Simulation summary

1. CH2N4 in P1: rSCAN CBM effective mass 1.96 m₀
2. Ni3Fe4Cr in C2, no. 5: r2SCAN (remark: doubtful) DOS within ~0.2 eV of EF 0.805 states/eV per atom, spin polarization near EF -55.22 %, maximum local spin moment 3.059 Bohr magnetons
3. ScHgCsCl6 in P312, no. 149: HSE06 atomic volume 35 Å³/atom
4. HgZn5Se3Te3 in P3m1, no. 156: MACE-MPA-0 (machine-learned potential) atomic volume 28 Å³/atom
5. Ti2WNbO8 in C222, no. 21: r2SCAN atomic volume 11 Å³/atom
6. Ag5Cu3 in P2/m: PBEsol (remark: without LO-TO splitting) highest Γ-point phonon frequency 220 1/cm
7. LaAlS3 in R-3c: PET-MAD-S 1.6 (machine-learned potential) atomic volume 21 Å³/atom
8. elemental manganese (Mn) in P63/mmc, no. 194, at 10 GPa, starting from the P63/mmc structure: CHGNet 0.3.0 (machine-learned potential) atomic volume 10 Å³/atom; vs experimental value: Mn (I-43m) at ambient pressure: volume = 12.21 Å³/atom (298 K, diffraction)
9. stannic selenide (SnSe2) in R-3m, no. 166, in the unit cell of ZrSe2: LDA bulk modulus K 37 GPa
10. NbNa3O8 in I-42m, no. 121: r2SCAN lowest zone-centre optic mode frequency (negative when imaginary) -62.33 1/cm, orientationally averaged electronic relative permittivity εr,∞ 2.754, directionally averaged long-wavelength refractive index 1.660
11. WTi2VO8 in P2/m: PBEsol E_f -2.7 eV/atom
12. Ca3PtPd8 in R-3m: PET-OMAD-S (machine-learned potential) bulk modulus K 123 GPa
13. chromium heminitride (Cr2N) in I41/amd, no. 141: HSE06 DOS within ~0.2 eV of EF 0.649 states/eV per atom
14. AgCd2GaTe4 in I-42m: r2SCAN calculated band gap 1.0 eV
15. Ir6AgNi in P4/mmm, no. 123: HSE12s (remark: doubtful: the run may have ended in a false, metastable or unconverged electronic or spin state) DOS within ~0.2 eV of EF 0.591 states/eV per atom, spin polarization near EF -28.78 %, maximum local spin moment 1.362 Bohr magnetons
16. ordered GaP0.5As0.5 in R-3m, no. 166: optB88-vdW E_f -0.2 eV/atom